DFT results

ordered AgGaTe₀.₈₇₅Se₀.₁₂₅S (P1) by HSEsol → formation energy per atom -0.49 eV per atom
ordered Cu₃NbTe₃.₇₅Se₀.₂₅ (R3m) by HSEsol → net spin moment 0.00 Bohr magnetons per atom
barium monosilicide (Cmcm) by r2SCAN+rVV10 → formation energy per atom -0.56 eV per atom; vs observed: formation enthalpy = -100.2 kJ/mol, or -0.5193 eV/atom (powder, Knudsen effusion vapour pressures)
CsEr2Ag3Te5 (Cmcm), (010) surface by r2SCAN+rVV10 (remark: 4f levels left out) → E_vac − E_VBM 3.24 eV
A15 Mo₃Ga, (111) facet by DFT (r2SCAN) → electron work function 4.11 eV
Y₅In₂O₂ (Imma), (121) facet by DFT (r2SCAN) → surface energy γ 0.99 J/m^2
ordered Hg₀.₂₅Cd₀.₇₅Se (P4̄3m) by hybrid DFT (HSE06) → net spin moment 0.00 Bohr magnetons per atom
Zr8C5 (R-3m), (0001) surface by DFT (r2SCAN) → electron work function 4.56 eV
spinel mercury chromium sulfide by DFT (r2SCAN) → G 34 GPa, Young's modulus of elasticity 91 GPa
ordered ZnSe₀.₈₇₅S₀.₁₂₅ (F4̄3m), Cu_Zn defect by the study of a defect (r2SCAN, against HSE06's band edges, with one trapped carrier's self-interaction removed) → E_form (mid-gap Fermi level, growth conditions favoring the defect) 0.12 eV, defect formation energy at mid-gap on the lowest-energy site under the most favorable growth conditions 0.12 eV
arsenic monosulfide (Pbcn) by hybrid DFT (HSE06) → calculated band gap Eg 1.21 eV; vs observed: AsS (α-realgar, P21/c): band gap = 2.4 eV
Zn₃₂O₁₅Se₁₆S (I4̄), (103) facet by DFT (r2SCAN) → surface energy γ 0.63 J/m^2
Y₃InO₆ (R3̄) by hybrid DFT (HSE06) → calculated lowest direct bandgap 5.42 eV, calculated fundamental gap including spin–orbit effects 5.24 eV; vs observed: Y1.5In0.5O3 (alloy, Ia-3): band gap = 4.7 eV (film, UV-vis transmission)
hcp Hf (P63/mmc), (10-11) surface by DFT (r2SCAN) → electron work function 3.94 eV; vs observed: Hf (P63/mmc): work function = 3.53 eV (Richardson plot, bulk metal, thermionic emission)
RbMo₃Te₃ (P6₃/m) by r2SCAN+rVV10 → calculated band gap Eg 0.00 eV
RbCuZrSe₃ (Cmcm) by r2SCAN+rVV10 → calculated density 5.28 g cm⁻³, formation energy ΔEcp relative to the most competing phases -67 meV/atom, cohesive energy per atom 4.49 eV per atom